DFT results

At the HISS level, MgCaRb2F6 (space group No. 225) (external pressure of 3 GPa) shows a volume of 14.7 Å³/atom.
According to HSE06, SnAu2GeTe4 (space group No. 42) has a density of states within about 0.2 eV of the Fermi level of 0.052 states/eV per atom.
At the PET-MAD-S 1.6 (machine-learned potential) level, SnZnPb2Te4 (space group No. 160) (remark: without LO-TO splitting) shows a highest zone-center phonon frequency of 148 cm-1.
According to LDA, GaPtW6 (space group No. 200) has a computed band gap of 0.00 eV.
According to r2SCAN+SOC, L12 GaFe3 (space group No. 221) has a density of states within about 0.2 eV of the Fermi level of 0.403 states/eV per atom, a largest spin moment on one atom of 2.555 μB and a largest orbital moment on one atom, in size of 0.048 μB. Measurements on GaFe3 (Fm-3m) find an ordered moment of 2.5 μB (for Fe).
At the PBEsol level, FeLa2KO6 (space group No. 148) (remark: without LO-TO splitting) shows a highest zone-center phonon frequency of 651 cm-1.
According to r2SCAN+SOC, Hg3CdSe2Te2 (space group R3m) has a computed band gap of 0.00 eV.
According to AM05, La2AsTe (space group P4/mmm) (on the lattice of La2AsSe) (remark: without LO-TO splitting) has a highest zone-center phonon frequency of 211 cm-1.
According to PBEsol, BiNiRbF6 (space group No. 143) has a net magnetic moment of 0.22 μB/atom.
According to PBEsol, InGa2P2Sb (space group Imm2) (-2.25% uniaxial strain along [010]) has a computed band gap of 0.18 eV.
According to r2SCAN, B2NAs (space group No. 115) (+0.8% uniaxial strain parallel to [001]) has a lowest optical phonon at the zone centre (negative if imaginary) of 326.6 cm⁻¹.
At the PBEsol+DMFT level, W2ReV3P6 (space group No. 162) shows a largest lasting moment of a d shell in the paramagnet of 0.168 μB, a largest instantaneous moment of a d shell of 1.841 μB and a mass enhancement of the quasiparticles of 1.169.
At the mBEEF level, ZrTaB4 (space group No. 191) shows a density of states within about 0.2 eV of the Fermi level of 0.218 states/eV per atom.
According to optB88-vdW, AlCuPt2 (space group No. 127) (cell parameters taken from Pt2PdAl) has a density of states within about 0.4 eV of the Fermi level of 0.399 states/eV per atom.
According to r2SCAN-L, Pd4NiCoFe2P4 (space group No. 121) has a density of states within about 0.4 eV of the Fermi level of 0.425 states/eV per atom.
At the MACE-MPA-0+D3(BJ) (machine-learned potential) level, SnHf2GeO8 (space group No. 119) shows a transverse speed of sound in a polycrystal of 2.772 km/s and an elastic Debye temperature of 400.7 K.
At the r2SCAN level, Al3NiPtZnZr3 (space group No. 174) shows a formation energy of -0.80 eV/atom.
According to HSE06, Na2RbH3 (space group No. 71) (cell parameters taken from CsNa2H3) has a computed band gap of 3.83 eV.
According to PBEsol, AlTa3C (space group No. 63) has a formation energy of -0.48 eV/atom.
At the LDA level, ScIn3O6 (space group No. 148) shows a hole mass (harmonic mean over directions) of 2.109 m_e.
According to PET-OMAD-S+D3(BJ) (machine-learned potential), Sn2ZrN4 (space group No. 160) has a lowest optical phonon at the zone centre (negative if imaginary) of 95.13 cm⁻¹, a mean lattice thermal conductivity at 300 K of 21.04 W/(m K), a lattice thermal conductivity across the c axis at 300 K of 20.19 W/(m K), a lattice thermal conductivity along the c axis at 300 K of 22.75 W/(m K) and a mean lattice thermal conductivity at 300 K with a single isotope of each element of 21.86 W/(m K).
According to BEEF-vdW, Mo4RuNb (space group No. 156) has a volume of 15.9 Å³/atom.
According to rev-vdW-DF2, BiSr4Rb3KAs3 (space group No. 107) has a computed band gap of 0.66 eV.
At the r2SCAN-L level, CaAgAl6 (space group P4/mmm) shows a formation energy of -0.15 eV/atom.
According to SCAN, NbTiN2 (space group No. 51) has a volume of 10.2 Å³/atom.
At the HISS level, Mg2Ge4S3Se3 (space group Cm) shows a computed band gap of 1.49 eV.
At the r2SCAN+SOC level, Mo2ZrO8 (space group No. 15) (+1% uniaxial strain parallel to [100]) shows a computed smallest direct gap of 3.393 eV.
At the optPBE-vdW level, BaTiO3 (space group Amm2) (+3% shear strain between [010] and [001]) shows an energy relative to the unstrained cell of 0.667 meV/atom and a shear stress of 0.526 GPa.
According to mBJ, MgBa2F6 (space group No. 139) (+0.75% isotropic strain within the (001) plane) has a computed band gap of 8.74 eV.
At the PBEsol level, Li3H3ICl2Br3 (space group No. 8) (remark: doubtful) shows a hole mass (harmonic mean over directions) of 0.556 m_e.
According to PET-OMat-S (machine-learned potential), Mg2PtRhCu4 (space group I4/mmm) has a bulk modulus of 125 GPa.
According to HSE06, L12 Pd3Ti (-1% isotropic strain within the (001) plane) has a lowest optical phonon at the zone centre (negative if imaginary) of 125.7 cm⁻¹.